Simulation summary

HSE03 predicts that Bi₂InScO₆ in R3, rhombohedral (+6.75% shear strain between [0001] and [11-20]) has a calculated smallest direct gap of 4.143 eV. SevenNet-l3i5+D3(BJ) (machine-learned potential) predicts that Zr₂LaKO₆ in Amm2, orthorhombic has a lowest optical phonon at the zone centre (negative if imaginary) of -35.55 cm⁻¹. GGA-PBEsol gives α-iron a bulk modulus of 224 GPa. In experiments on it, the bulk modulus is 170 GPa (α). r2SCAN+rVV10 gives lanthanum scandate in P3m1, trigonal a calculated smallest direct gap of 4.194 eV. In the lab, LaScO3 (Pnma) shows a band gap of 6.0 eV (onset of optical conductivity).